compound & symmetry & method & volume [Å³/atom] & lab value \\
\hline
Ni₂ReSn & Fm3̄m, No. 225 & SevenNet-l3i5 (machine-learned potential) & 14 & - \\
trigonal BaMgNa$_2$O$_8$P$_2$ & P$\bar{3}$ & DFT (PBE) & 13 & volume 12.17 Å³/atom (diffraction) \\
SnSrTi2O6 & P4/mmm & DFT (PBE) & 12 & - \\
CoNiCu2 & P3m1 & PET-OMat-S (machine-learned potential) & 11 & - \\